r2SCAN meta-GGA predicts that Zr substituting for V in rock-salt VC (space group Fm-3m) (1 in 16) (remark: doubtful) has an energy of substitution of 0.34 eV. DFT-LDA predicts that a substitutional niobium impurity at the molybdenum site (Nb<sub>Mo</sub>) (next to 6 Se) in MoSeTe (space group P-6m2) (1-in-8 replacement) has a calculated largest energy gap near the Fermi level of 0.405 eV and a calculated energy gap between occupied and unoccupied states of 0.000 eV. PBE0@PBE predicts that a sheet of HfSSe (space group P-3m1) (3 layers) has an electron affinity (EA) of 4.44 eV. WC gives the (001) face of YNbO<sub>4</sub> (space group P2/c) (10.5 Å thin film) (remark: doubtful: it includes the strain energy of another functional's geometry) a surface formation energy of 1.00 J/m². GGA-PBEsol gives a two-dimensional crystal of WMoSeSTe<sub>2</sub> (remark: doubtful) an electron affinity (EA) of 4.46 eV. PET-OMAD-S (machine-learned potential) predicts that Ga<sub>3</sub>Al<sub>3</sub>As<sub>2</sub>N<sub>4</sub> (space group Cm) has a cell volume per atom of 13.9 Å^3/atom. GGA-PBEsol predicts that a substitutional iron impurity at the manganese site (Fe<sub>Mn</sub>) in MnZnS<sub>2</sub> (space group P3m1) (1-in-9 replacement) (remark: not the ground state) has an energy of substitution of 0.72 eV. revPBE predicts that the (100) face of TiO<sub>2</sub>(B) (space group C2/m) (11.7 Å thin film) has a surface formation energy of 0.59 J/m². Experimentally, TiO2 (rutile, P42/mnm) has a mean surface energy of 2.2 J/m² (calorimetry). DFT-LDA gives the (11-20) surface of HgMg3S2Se2 (space group P3m1) (10.4 Å film) a VBM depth below vacuum of 6.06 eV. rVV10 predicts that TiAl<sub>3</sub>O<sub>6</sub> (space group R3) has a max. atomic spin moment m<sub>s</sub> of 0.858 μ_B. GGA-PBE predicts that BaAg<sub>2</sub>S<sub>2</sub> (space group P-3m1) has a cell volume per atom of 24.5 Å^3/atom. In experiments on BaAg2S2 (P-3m1), the volume is 23.97 Å³/atom (diffraction). PW91 gives the (110) face of tetragonal WSi<sub>2</sub> (13.7 Å thin film) a surface formation energy of 2.21 J/m². HSE06@PBE gives the (100) face of ordered Ge<sub>0.25</sub>Si<sub>0.75</sub> (space group Pmn2<sub>1</sub>) (7.8 Å film with H-terminated surfaces) a calculated minimum vertical band gap of 2.729 eV. GGA-PBEsol gives the (001) face of orthorhombic PtSi (space group Pnma) (11.9 Å thin film) a mean distance to the closest neighbouring atom of 2.405 Å, a film thickness t from the outermost nuclear positions of 10.82 Å and a shortest interatomic distance d<sub>min</sub> of 2.368 Å. GGA-PBEsol gives the (11-20) face of MgCd<sub>3</sub>S<sub>2</sub>Te<sub>2</sub> (space group R3m) (4.3 Å thin film) a surface formation energy of 0.26 J/m². r2SCAN meta-GGA gives the (001) face of rock-salt ZrC (space group Fm-3m) (7.1 Å thin film) a D(E) averaged from about 0.2 eV below to about 0.2 eV above E<sub>F</sub> of 0.150 states/eV per atom. GFN1-xTB (tight binding) gives a substitutional aluminum impurity at the silicon site (Al<sub>Si</sub>) (next to 4 C) in Si<sub>2</sub>CGe (space group R3m) (1-in-16 replacement) a D(E) averaged from about 0.4 eV below to about 0.4 eV above E<sub>F</sub> of 0.127 states/eV per atom. SevenNet-0 (machine-learned potential) predicts that Al<sub>2</sub>GaF<sub>9</sub> (space group P-3m1) has a Voigt–Reuss–Hill shear modulus of 62.91 GPa, a modulus of elasticity (Hill average) of 159.5 GPa, a maximum zone-centre vibrational frequency of the computational cell of 714.5 cm⁻¹, an isotropic Poisson ratio (VRH) of 0.267, an aggregate compressional wave velocity V<sub>P</sub> of 7.847 km s⁻¹ and a transverse wave speed c<sub>T</sub> in a polycrystalline solid of 4.422 km s⁻¹. PET-OMat-S (machine-learned potential) gives MoWO6 (space group P4mm) a maximum zone-centre vibrational frequency of the computational cell of 962.7 cm⁻¹. GGA-PBE predicts that zinc-blende InAs (space group F-43m) (remark: doubtful: the k-mesh, or the interpolation on it, may be too coarse) has an aggregate compressional wave velocity V<sub>P</sub> of 3.726 km s⁻¹, a transverse wave speed c<sub>T</sub> in a polycrystalline solid of 1.883 km s⁻¹ and a θ<sub>D</sub> from elastic constants of 203.1 K. In experiments on it, the longitudinal speed of sound is 4.2 km/s, the transverse speed of sound is 2.35 km/s and the Debye temperature is 250 K. GGA-PBE predicts that Ba<sub>2</sub>TaSnO<sub>6</sub> (space group Fm-3m) has a transverse wave speed c<sub>T</sub> in a polycrystalline solid of 2.990 km s⁻¹ and a θ<sub>D</sub> from elastic constants of 397.0 K. HSE06@PBE predicts that the (110) surface of Ba3ZnP2S (space group P4/mmm) (13.2 Å film) has an electron affinity (EA) of 2.71 eV. PBE+D4 predicts that the (010) surface of In3AsSb2 (space group Imm2) (13.5 Å film) has an electron affinity (EA) of 4.19 eV. r2SCAN meta-GGA predicts that RuCo2NiSi8 (space group Cm) has a cell volume per atom of 13.3 Å^3/atom.